Computed values

tetragonal YNb2Pd9 (I4/mmm, tetragonal) by DFT (r2SCAN) → volume 16.0 Å³ per atom
monoclinic K2PaS3 (C2/m, monoclinic) by r2SCAN+rVV10 shifted to the HSE06 gap → long-wavelength index of refraction 2.05, electronic contribution to the dielectric constant 4.18, n(589 nm) 2.13, long-wavelength Δn 0.085, Δn at 589 nm 0.099, direct optical absorption onset E_onset at 1 μm⁻¹ 2.40 eV
monoclinic Tl3ErBi2Se6 (C2/m, monoclinic) by r2SCAN+rVV10 → shortest Er–Se bond length 2.85 Å, shortest Bi–Se bond length 2.94 Å, shortest Tl–Se bond length 3.24 Å
rhombohedral RhTi3Se6 (R-3, rhombohedral) by DFT (r2SCAN) → ω_p 2.42 eV, rms electron group velocity at E_F 2.68 ×10⁵ m/s, ρ_0 × λ 24.2 ×10⁻¹⁶ Ω m², smallest intraband plasma frequency 2.31 eV, ω_p,max 2.47 eV, electrical resistivity times electron mean free path (ρ·λ) for transport along the best axis 23.1 ×10⁻¹⁶ Ω m²
monoclinic Rb6Ta4S25 (C2/c, monoclinic) by r2SCAN+rVV10 → smallest sulfur–sulfur separation d_min 2.05 Å, shortest Ta–S bond length 2.22 Å, shortest Rb–S bond length 3.31 Å
orthorhombic CrMnFe2 (Immm, orthorhombic) by DFT (r2SCAN) → calculated band-gap energy 0.00 eV
monoclinic Na3LiRu2O6 (C2/m, monoclinic) by r2SCAN shifted to the HSE06 gap → calculated absorption onset relative to the band gap 0.05 eV, direct optical absorption onset E_onset at 10 μm⁻¹ 2.16 eV, α at 589 nm (direct transitions only) 0.00 per μm, ideal solar cell efficiency for a 0.5 μm thick absorber with direct absorption only 18.9 %
monoclinic CsMo3O9 (C2/m, monoclinic) by r2SCAN+U shifted to the HSE06 gap → long-wavelength index of refraction 2.57, electronic contribution to the dielectric constant 6.63, n(589 nm) 2.21, long-wavelength Δn 0.936, Δn at 589 nm 1.535, direct optical absorption onset E_onset at 1 μm⁻¹ 1.18 eV
tetragonal Mn3NiIr12 (P4/mmm, tetragonal) by DFT (r2SCAN) → volume 13.8 Å³ per atom
monoclinic Li2CeUS4 (P2/m, monoclinic) by DFT (r2SCAN) → magnitude of the Ce spin magnetic moment with spin-orbit coupling 1.04 μ_B, magnitude of the U spin magnetic moment with spin-orbit coupling 2.35 μ_B, net spin magnetic moment including spin–orbit interaction 3.88 μB per formula unit
tetragonal Ni5AlTe2 (I4/mmm, tetragonal) by r2SCAN+rVV10 → ω_p 3.02 eV, rms electron group velocity at E_F 3.99 ×10⁵ m/s, ρ_0 × λ 22.9 ×10⁻¹⁶ Ω m², smallest intraband plasma frequency 1.50 eV, ω_p,max 3.54 eV, electrical resistivity times electron mean free path (ρ·λ) for transport along the best axis 16.4 ×10⁻¹⁶ Ω m²
SrNiIrO6 (P312) by r2SCAN+U → effective mass of electrons 22.00 mₑ
trigonal Li3CeBi2 (P-3m1, trigonal) by DFT (r2SCAN) → effective mass of electrons 0.53 mₑ
hexagonal ScCo2 (P63/mmc, hexagonal) by DFT (r2SCAN) → enthalpy of formation -0.27 eV/atom; vs experiment: ScCo2 (Fd-3m): formation enthalpy = -97.49 kJ/mol (powder, direct synthesis calorimetry)
Yb2CdO2(SO4) (P-1) by DFT (r2SCAN) → shortest S–O bond length 1.45 Å, shortest Yb–O bond length 2.17 Å, shortest Cd–O bond length 2.36 Å
Na2Cr2TiSe6 (C2/m) by r2SCAN + spin-orbit coupling → anisotropy constant K 0.035 MJ/m³, magnetic anisotropy energy (MAE) 0.027 meV per magnetic atom, spin contribution to the magnetization 0.28 T
AsAtO5 (Cc) by DFT (r2SCAN) → enthalpy of formation -0.78 eV/atom
monoclinic Li4MnSi2S7 (Cc, monoclinic) by DFT (r2SCAN) → energy offset ΔE to the next same-spin valence band 0.00 eV
tetragonal CrMnFe (I4mm, tetragonal) by DFT (r2SCAN) → shortest Cr–Fe bond length 2.51 Å, shortest Cr–Mn bond length 2.54 Å
Ca2IrPt3Ge4 (P-4m2) by DFT (r2SCAN) → ε_2 at 0.5 eV excluding the intraband (Drude) term 44, ε_2 at 0.75 eV excluding the intraband (Drude) term 47, ε_2 at 1 eV excluding the intraband (Drude) term 35, ε_2 at 1.25 eV excluding the intraband (Drude) term 31, ε_2 at 1.5 eV excluding the intraband (Drude) term 28, ε_2 at 2 eV excluding the intraband (Drude) term 16
Ir2ZrIn (Pmmm) by DFT (r2SCAN) → number of 5d electrons per iridium atom in filled states 8.0, normalized first moment of the occupied Ir 5d projected density of states about E_F -3.11 eV, number of 4d electrons per zirconium atom in filled states 2.9, normalized first moment of the occupied Zr 4d projected density of states about E_F -3.51 eV, number of 5s electrons per indium atom in filled states 1.1, normalized first moment of the occupied In 5s projected density of states about E_F -7.12 eV
monoclinic Sr2AgPtO6 (P21/c, monoclinic) by DFT (r2SCAN) → volume 13.4 Å³ per atom
Sr2Sc3Bi4 (P21/c) by r2SCAN+rVV10 → enthalpy of formation -0.94 eV/atom
tetragonal VWFe (P4/nmm, tetragonal) by DFT (r2SCAN) → magnitude of the V spin magnetic moment with spin-orbit coupling 0.96 μ_B, magnitude of the W spin magnetic moment with spin-orbit coupling 0.16 μ_B, magnitude of the Fe spin magnetic moment with spin-orbit coupling 2.69 μ_B, net spin magnetic moment including spin–orbit interaction 1.67 μB per formula unit
orthorhombic Ca6Pd5Pt (Cmmm, orthorhombic) by DFT (r2SCAN) → volume 21.4 Å³ per atom
orthorhombic Ga8Ge (Fmmm, orthorhombic) by DFT (r2SCAN) → volume 18.1 Å³ per atom
monoclinic Tl4VF7 (C2/m, monoclinic) by r2SCAN+U → 11 component of the elastic stiffness tensor in Voigt notation 33.5 GPa, 12 component of the elastic stiffness tensor in Voigt notation 20.5 GPa, 13 component of the elastic stiffness tensor in Voigt notation 19.2 GPa, 22 component of the elastic stiffness tensor in Voigt notation 82.6 GPa, 23 component of the elastic stiffness tensor in Voigt notation 19.2 GPa, 33 component of the elastic stiffness tensor in Voigt notation 33.6 GPa
tetragonal Pt12GaSn3 (P4/mmm, tetragonal) by DFT (r2SCAN) → average QTAIM atomic volume of Pt 17.0 Å³, average QTAIM atomic volume of Ga 10.4 Å³, average QTAIM atomic volume of Sn 13.4 Å³
orthorhombic Ba2In2O5 (Pmm2, orthorhombic) by DFT (r2SCAN) → hole effective mass along b 0.50 mₑ, hole effective mass along the a axis 0.73 mₑ
Na3CuF7 (Cm) by DFT (r2SCAN) → average QTAIM atomic volume of Na 8.5 Å³, average QTAIM atomic volume of Cu 6.9 Å³, average QTAIM atomic volume of F 15.2 Å³
hexagonal Sc3RuAl3Ge2 (P-62m, hexagonal) by DFT (r2SCAN) → electronic density of states at the Fermi level N(E_F) 0.23 per eV per atom
C7H3AgN2O6 (P21/c) by hybrid DFT (HSE06) → calculated band-gap energy 2.35 eV